DFT results

We ran PET-OMat-S (machine-learned potential) on Ta2Co3Ru (space group No. 166) and found that its atomic volume is 13.4 Å^3/atom.
We ran DFT-PBEsol on Fe3CoPt2 (space group No. 10) and found that its atomic volume is 12.6 Å^3/atom.
When Ni2ZrTi (space group No. 2) (4 + 4 superlattice) is calculated with EAM (force field) (remark: doubtful: it relaxed to a cell whose proportions differ from the given one's by over 8%), the atomic volume is 15.1 Å^3/atom.
We ran DFT-PBEsol on BaSrFeRuO6 (space group F-43m) (1 + 1 superlattice) (remark: not the ground state; doubtful: the run may have ended in a false, metastable or unconverged electronic or spin state) and found that its atomic volume is 12.2 Å^3/atom.
When HfMn2P2 (space group I4/mmm) is calculated with DFT-PBEsol, the atomic volume is 12.7 Å^3/atom.
We ran DFT-r2SCAN on Mg2LiY (space group P4/mmm) (2 + 2 superlattice) and found that its atomic volume is 24.5 Å^3/atom.
When PtMn4 (space group I4/m) is calculated with DFT-PBEsol (remark: not the ground state; doubtful), the atomic volume is 11.3 Å^3/atom.
We ran DFT-PBEsol on anti-Ruddlesden–Popper Ca4As2O (space group No. 139) and found that its atomic volume is 22.1 Å^3/atom.
When MgTaAu2 (space group P4/mmm) is calculated with DFT-r2SCAN, the atomic volume is 17.3 Å^3/atom.
When Mo3WS4Se4 (space group No. 6) is calculated with HSE06+D3, the atomic volume is 19.0 Å^3/atom.
When zircon LuVO4 is calculated with PET-MAD-S 1.6 (machine-learned potential), the atomic volume is 12.7 Å^3/atom. Measurements on it find a volume of 12.80 Å³/atom (298 K, diffraction).
When UPt4Sn (space group No. 216) is calculated with PET-OMat-S (machine-learned potential), the atomic volume is 18.6 Å^3/atom.
When hcp Au (space group P63/mmc) is calculated with HISS, the atomic volume is 17.5 Å^3/atom. In the lab, Au (P63/mmc) shows a volume of 17.77 Å³/atom (diffraction).
When ScInN2 (space group No. 65) (1 + 1 superlattice) is calculated with DFT-HSE06, the atomic volume is 15.6 Å^3/atom.
When Ta2Rh2CuAu (space group No. 99) (1 + 1 superlattice) is calculated with PET-OMAD-S (machine-learned potential), the atomic volume is 15.1 Å^3/atom.
When Ta6AgAu (space group No. 123) (1 + 1 superlattice) is calculated with EAM (force field), the atomic volume is 18.3 Å^3/atom.
When Ti4GeC2P (space group No. 187) is calculated with PET-OMat-S (machine-learned potential), the atomic volume is 13.0 Å^3/atom.
We ran revTPSS on NiAs-type IrSn (space group No. 194) and found that its atomic volume is 19.2 Å^3/atom. When it is measured, the volume is 19.05 Å³/atom (diffraction).
We ran DFT-r2SCAN on TaVIr2 (space group No. 123) (2 + 2 superlattice) and found that its atomic volume is 14.8 Å^3/atom.
We ran HSE06+D3(BJ) on TaNbS (space group No. 99) (1 + 1 superlattice) and found that its atomic volume is 15.8 Å^3/atom.
When Ta2Nb2C3 (space group No. 160) (4 + 4 superlattice) is calculated with DFT-r2SCAN, the atomic volume is 12.4 Å^3/atom.
When NiPtCu6 (space group No. 107) (1 + 1 superlattice) is calculated with EAM (force field), the atomic volume is 11.6 Å^3/atom.
When Bi4Te2S (space group No. 166) is calculated with rVV10, the atomic volume is 34.0 Å^3/atom.
We ran DFT-PBEsol on In3Ga3P4As2 (space group C222) (1 + 1 superlattice) and found that its atomic volume is 23.5 Å^3/atom.